First-principles data

Crystal, Symmetry, System, Theory, Remark, Cell volume per atom [Å³/atom], observed
V5Pb, Cmmm, -, SOGGA, -, 14.4, -
Cd₂HgZnSe₂S₂, Pmm2, -, Stillinger-Weber (force field), -, 25.0, -
NbTa₃, P4₂/mmc, -, vdW-DF3-opt2, -, 18.2, -
SrPd₂Si₂, I4/mmm, -, PET-OMAD-S (machine-learned potential), -, 18.1, -
BeCdZn₂Se₄, R3m, -, DFT-r2SCAN, -, 22.8, -
3R-WSe₂, R3m, -, r2SCAN+rVV10, -, 20.8, WSe2 (P63/mmc): volume 20.26 Å³/atom (diffraction)
MgPb₂SnS₄, P2/m, -1.2% uniaxial deformation along [100], DFT (LDA), -, 22.5, -
Ca₂N₂F, C2/c, -, DFT-PBEsol, -, 14.5, -
ZrAu2Al, Immm, -, DFT-r2SCAN, -, 18.1, -
Ni₂AgZn, P4/mmm, at p = 6 GPa, SOGGA, -, 11.9, -
Mg₃Y, I4/mmm, -, DFT-HSE06, -, 25.0, -
LiMgP, R3̄m, -, SCAN+rVV10, -, 17.9, -
CuAlGe, F4̄3m, -, DFT (LDA), -, 16.0, -
Be2GePbP4, I-4, -, DFT-PBEsol, -, 18.8, -
B₂AsN, P4̄m2, +0.5% biaxial strain parallel to (001), DFT-r2SCAN, -, 9.6, -
Zr₂PdSb₃, P4̄m2, +1.5% biaxial strain parallel to (001), DFT-HSE06, -, 22.6, -
Al2CO, P-4m2, -, HISS, -, 10.9, -
Rb₂Al₂SiGe, Amm2, -, DFT-PBEsol, doubtful: two programs disagree under PBEsol, 30.0, -
BeInAlSe₂S₂, C2, -, mBEEF, -, 22.9, -
Na₂ThAs₂, P3̄m1, +1.2% biaxial strain parallel to (112̄0), DFT-HSE06, -, 26.8, -
MoV2, I41/amd, -, DFT-HSE06, -, 13.9, -
CsTaF₆, Fm3̄m, -, PBEsol+D3(BJ)-ATM, -, 28.5, -
stannite Cu₂ZnSiTe₄, -, -0.75% uniaxial deformation along [110], B3LYP, -, 28.3, -
InAl₃P₃As, Pmm2, -, MACE-MPA-0 (machine-learned potential), -, 22.7, -
Mg₂GeSiN₄, I4̄, -, GAM, -, 11.4, -
La2Mn2O3Te2, I4/mmm, -2.4% biaxial strain in the (100) plane, DFT-PBEsol, -, 18.4, -
CaZnSi, P4/nmm, -, DFT-r2SCAN, -, 20.4, -
MgNa₂SnTe₄, I4̄, -, DFT-PBEsol, -, 36.0, -
In₄NAs₃, P3m1, at p = 1.5 GPa, HISS, -, 23.9, -
CsCaSb, P4/nmm, -, DFT (LDA), -, 39.6, -
CsNaLiAs, R3m, -, DFT-r2SCAN, -, 32.8, -
Li₂BaSe₂, I4/mmm, -, MACE-MPA-0 (machine-learned potential), -, 23.5, -